Simulation summary

tetragonal B4P2AsSb (P-4m2) by TM -> theoretical lowest direct bandgap 0.729 eV
trigonal GaAl2P2As (P3m1) by mTASK -> theoretical lowest direct bandgap 2.847 eV
BaCaSnO4 (Cmcm), on the lattice of BaSrSnO4 by optB88-vdW -> theoretical lowest direct bandgap 2.593 eV
Ga2Al3N5 (Imm2) by GGA-PBEsol -> theoretical lowest direct bandgap 2.854 eV; vs experimental value: Al0.6Ga0.4N (alloy, wurtzite, P63mc): band gap 4.72 eV (film, 295 K, optical transmission)